{"formula": "C₁₀H₇As₃", "sg": "No. 2", "xc": "rVV10", "calculated smallest direct gap [eV]": 1.323}
{"formula": "NaGaTe2", "sg": "P-4m2", "case": "+1% biaxial strain in the (001) plane, other dimensions held", "xc": "PBE0", "calculated smallest direct gap [eV]": 1.796, "median energy of the optical transitions [eV]": 5.876}
{"formula": "C16H6Cl2N4", "sg": "P21/c", "case": "at 2 GPa", "xc": "rVV10", "calculated smallest direct gap [eV]": 1.473}
{"formula": "LiAlSe₂", "sg": "No. 122", "case": "-1.6% uniaxial strain along [100]", "xc": "SCAN", "calculated smallest direct gap [eV]": 3.548, "experiment": "unstrained LiAlSe2 (Pna21): band gap 3.6 eV (powder, optical band gap)"}
{"formula": "Mg₂ZnSe₂Te", "sg": "No. 119", "xc": "LDA+U", "calculated smallest direct gap [eV]": 1.679}
{"formula": "MgZn₂Cl₆", "sg": "No. 12", "case": "-2.25% biaxial strain in the (001) plane", "xc": "PBE0", "calculated smallest direct gap [eV]": 6.826}
{"formula": "ordered Cd₀.₇₅Mg₀.₂₅S", "sg": "No. 166", "xc": "HSE06 hybrid DFT", "calculated smallest direct gap [eV]": 1.814}
{"formula": "C₂₆H₂₆I₂N₂S₃", "sg": "No. 2", "xc": "rVV10", "calculated smallest direct gap [eV]": 0.952}